- lanthanum tungsten nitride (LaWN3) [C2/c]: HSE06 calculated direct band gap 3.44 eV; vs lab value: LaWN3 (R3c): smallest direct gap 2.2 eV (powder)